crystal & space group & system & experiment & theory & compression modulus [GPa] \\
\hline
trigonal GeSSe & P3m1 & - & - & SevenNet-l3i5+D3(BJ) (machine-learned potential) & 37 \\
ZrGeO4 & Pmn21 & - & ZrGeO4 (I41/a): bulk modulus = 238 GPa (high-pressure angle-dispersive powder X-ray diffraction) & rigid-ion Morse (force field) & 270 \\
rock salt MgTe & - & - & - & DFT-PBE & 47 \\
trigonal Ga3PAsSb & P3m1 & same cell size and shape as In3PAsSb & - & DFT-PBEsol & 19 \\
Mo2AsP & P-6m2 & - & - & MACE-MPA-0 (machine-learned potential) & 216 \\
omeiite (OsAs2) & Pnnm & - & - & MACE-MPA-0+D3(BJ) (machine-learned potential) & 218 \\
orthorhombic Ba2OI2 & Ibam & - & - & DFT (LDA) & 31 \\
cubic CdZn3Se4 & P-43m & - & - & Stillinger-Weber (force field) & 67 \\
cubic Al4PN3 & P-43m & - & - & DFT-PBE & 149 \\
tetragonal W2Hf3C5 & I-4m2 & - & - & PET-MAD-S 1.6 (machine-learned potential) & 193 \\
tetragonal HfSiS & P4/nmm & - & - & DFT-PBEsol & 147 \\
rock-salt YSb & Fm-3m & - & bulk modulus = 58 GPa (synchrotron powder X-ray diffraction under pressure) & DFT-PBEsol & 65 \\
LaAl2C & P6222 & - & - & MACE-MPA-0 (machine-learned potential) & 89 \\
orthorhombic Ga5P3As2 & Imm2 & - & - & DFT-PBEsol & 78 \\
zinc blende SiGe & F-43m & - & - & optB88-vdW & 71 \\
orthorhombic NbWMo3 & Fmm2 & - & - & MACE-MPA-0 (machine-learned potential) & 302 \\
luzonite-type In3GaAs4 & P-43m & - & - & PET-OMat-S (machine-learned potential) & 51 \\
tetragonal GaBi & P4/mmm & - & - & DFT-PBE & 42 \\
WGeC2 & P3m1 & - & - & PET-OMat-S (machine-learned potential) & 186 \\
cubic Ir3In & Pm-3m & - & - & rev-vdW-DF2 & 258 \\
monoclinic BaSrIn2O5 & Cc & - & - & SevenNet-0 (machine-learned potential) & 96 \\
tetragonal Eu2SeTe & P4/mmm & - & - & PET-OMat-S (machine-learned potential) & 37 \\
CoPt & Pmma & - & - & DFT-PBEsol & 252 \\
orthorhombic WRuIrPt & Pmm2 & - & - & MACE-MPA-0 (machine-learned potential) & 348 \\
CoPt2Ni3 & Cm & - & - & EAM (force field) & 200 \\
tetragonal YInN2 & I4_1/amd & - & - & DFT-PBE & 154 \\
orthorhombic Mg3ZnSe4 & Cmmm & - & - & DFT-PBEsol & 68 \\
Cd5HgSe5Te & P3m1 & - & - & Stillinger-Weber (force field) & 50 \\
orthorhombic Mg5Cd3S8 & P222 & - & - & PET-MAD-S 1.6 (machine-learned potential) & 60 \\
tetragonal CuPbP2 & I-42d & - & - & PET-OMat-S (machine-learned potential) & 63 \\
CdZnGe2O6 & R3 & - & - & MACE-MPA-0 (machine-learned potential) & 97 \\
tetragonal TaNbRu2 & P4/mmm & - & - & DFT-PBEsol & 254 \\